## Sc$_3$Te (space group Pm$\bar{3}$n)
PBE results
theoretical band gap: 0.00 eV

## B$_4$CO$_4$ (space group Cmc2$_1$)
HSE06 results
theoretical band gap: 7.81 eV

## PdK$_2$C$_2$ (space group P$\bar{3}$m1)
DD-RSH-CAM with spin-orbit coupling results
theoretical band gap: 3.14 eV
lab value: optical gap 2.55 eV (at the absorption edge's inflection point, at an unstated temperature, by diffuse reflectance, on a powder)

## IrSeBr (space group P2$_1$/m)
HSE06 results
theoretical band gap: 1.81 eV